Computed values

CoLaGe (space group No. 129) by GGA-PBEsol -> volume 19.8 Å³ per atom [experiment: volume 20.60 Å³/atom (diffraction)]
C₁₈H₁₀Cl₂O₂S₂ (space group No. 2), under 0.5 GPa by PET-MAD-S 1.6+D3(BJ) (machine-learned potential) -> volume 10.7 Å³ per atom [experiment: C18H10Cl2O2S2 (P-1) at ambient pressure: volume 11.20 Å³/atom (130 K, diffraction)]
BiInSe₂ (space group No. 15) by r²SCAN -> volume 28.6 Å³ per atom
Ti3Co2PtSi3 (space group Cm), +2% uniaxial strain along [001] by CHGNet 0.3.0 (machine-learned potential) -> volume 15.1 Å³ per atom
ZnCdAu₂ (space group No. 123), initial space group P4/mmm by r²SCAN -> volume 17.2 Å³ per atom
Co₂USi₂ (space group No. 69) by r²SCAN (remark: doubtful) -> volume 14.7 Å³ per atom
AuZnSb (space group No. 186), (0001) biaxial strain, ε = +3% by PET-OMat-S (machine-learned potential) -> volume 23.1 Å³ per atom
Ag₅LaS₄ (space group No. 12) by r2SCAN-L -> volume 22.4 Å³ per atom